compound & space group & system & theory & result & experiment \\
\hline
Fe$_{2}$CoPt$_{3}$Ni$_{2}$ & R3m & - & r2SCAN meta-GGA & volume per atom 13.1 Å³/atom & - \\
Co$_{3}$PdTe$_{8}$ & C2/m & -0.8% [010] uniaxial strain & DFT (PBEsol) & volume per atom 22.2 Å³/atom & - \\
V$_{2}$OF$_{5}$ & C2 & ε$_{biax}$ = -1.2% in the (001) plane & DFT (PBEsol) & near-Fermi-level density of states (DOS, window half-width ≈ 0.2 eV) 0.546 states/eV per atom; spin polarization near the Fermi level 100 %; elastic strain energy 0.448 meV/atom; mean in-plane stress σ$_{∥}$ (positive = tensile) -0.412 GPa & - \\
B2 TiRu & Pm$\bar{3}$m & +6.75% shear, axes [110] and [001] & r2SCAN meta-GGA & avg. NN distance r$_{NN}$ 2.574 Å; shortest Ru nearest-neighbour distance 2.574 Å; longest Ru–X distance (X = first-shell neighbor) 2.743 Å & - \\
IrCuAl$_{2}$ & Cmme & at 6 gigapascals & r2SCAN meta-GGA & length of lattice vector a 5.025 Å; unit-cell parameter b 7.978 Å; lattice parameter c 5.150 Å; crystal density 9.965 g/cm³; avg. NN distance r$_{NN}$ 2.519 Å; shortest Ir nearest-neighbour distance 2.533 Å & IrCuAl2 (Cmme): a = 5.065 Å (X-ray powder diffraction, on the paper's own axes) \\
BaZrP$_{2}$ & R$\bar{3}$m & - & DFT (PBEsol) & E$_{form}$ -1.20 eV atom⁻¹ & - \\
CuMn$_{2}$Se$_{4}$ & C2/m & - & PBEsol+SOC & max. abs. orbital moment on a single atom 0.027 μB & - \\
TaNb$_{3}$W$_{2}$Mo$_{6}$ & Immm & at 6 gigapascals & DFT (PBEsol) & near-Fermi-level density of states (DOS, window half-width ≈ 0.4 eV) 0.497 states/eV per atom & - \\
HfSn$_{2}$S$_{6}$ & P$\bar{3}$1m & - & GW (G₀W₀@r2SCAN) & theoretical VBM–CBM gap 1.74 eV & - \\
NiRhPdGa & F-43m & - & DFT (PBEsol) & elastic modulus C$_{12}$ 199.2 GPa; elastic modulus C$_{44}$ 117.8 GPa; largest on-site spin moment 0.542 μB; ν$_{VRH}$ 0.377 & - \\
Mg$_{6}$RhPt$_{5}$ & Cmmm & -4.5% [010] uniaxial strain & DFT (PBEsol) & volume per atom 15.1 Å³/atom & - \\
Fe$_{5}$In & P$\bar{3}$m1 & - & PET-OMat-S (machine-learned potential) & volume per atom 13.1 Å³/atom & - \\